Calculated properties

Formula	Symmetry	System	Functional	Remark	Result	observed
Hf3SSe2Te3	P3m1	+1.6% biaxial strain parallel to (0001)	HSE06 hybrid DFT	-	density of states within about 0.2 eV of the Fermi energy 0.099 states/eV per atom	-
BaSr2CaMg4Co4Cd8	I4/mmm	-	DFT (PBEsol)	-	formation enthalpy 0.0 eV atom⁻¹	-
Sc5Hf3C8	R-3m	-	r2SCAN meta-GGA	-	density of states within about 0.4 eV of the Fermi energy 0.515 states/eV per atom	-
Hf2Mn	C2/m	-	DFT (PBEsol)	-	lowest optical phonon frequency at Γ (imaginary shown as negative) 74.00 cm^-1	-
GaSiTe3	C2/m	-	rev-vdW-DF2	-	formation enthalpy -0.1 eV atom⁻¹	-
Fe5Ga7	I4mm	-	MS-PBEl	doubtful: it includes the strain energy of another functional's geometry	formation enthalpy -0.1 eV atom⁻¹	-
LaBiCu2O4	P-3m1	-	GAM	-	lowest optical phonon frequency at Γ (imaginary shown as negative) -30.87 cm^-1	-
orthorhombic BeSiN2	Pna21	-0.75% biaxial strain in the (001) plane	DFT (PBEsol)	-	cell volume per atom 8 Å³ per atom	unstrained BeSiN2 (Pna21): volume = 8.36 Å³/atom (diffraction)
CeSF	P4/nmm	-0.75% biaxial strain in the (001) plane	r2SCAN meta-GGA	doubtful: the average over energy may be far from the value at the Fermi level itself, and can even change the other way	density of states within about 0.2 eV of the Fermi energy 1.536 states/eV per atom	-
vanadium(IV) sulfide (VS2)	R3m	-	vdW-DF-cx	-	density of states within about 0.2 eV of the Fermi energy 0.804 states/eV per atom	-
RuAgF6	P-31c	-	r2SCAN meta-GGA	doubtful	direction-averaged hole mass mh (harmonic mean) 2.177 m₀	-
R-Nb2O5	C2/m	-1.2% uniaxial strain along [001]	r2SCAN meta-GGA	-	calculated lowest direct bandgap 3.254 eV	unstrained Nb2O5 (orthorhombic T-phase, Pbam): band gap = 3.42 eV (powder, UV-vis spectroscopy)
RbMnBi	P4/nmm	-	r2SCAN meta-GGA	not the ground state	density of states within about 0.2 eV of the Fermi energy 0.262 states/eV per atom; degree of spin polarisation around EF -76.03 %; max. atomic spin moment ms 4.437 μB	ordered moment = 4.24 μB (for Mn, at 4.2 K, by neutron diffraction, on a powder)
TaNbC2	C2/m	-	DFT (PBEsol)	-	density of states within about 0.2 eV of the Fermi energy 0.430 states/eV per atom	-
thiourea (thiocarbamide) phase VI	-	P = 2 GPa	HSE06+D3	-	cell volume per atom 9 Å³ per atom	-
CdPb3SSe3	Amm2	ordered, space group Amm2	r2SCAN meta-GGA	-	a 4.278 Å; length of lattice vector b 11.89 Å; unit-cell parameter c 8.671 Å; ρ 7.549 g/cm³; mean nearest-neighbor separation 2.845 Å	-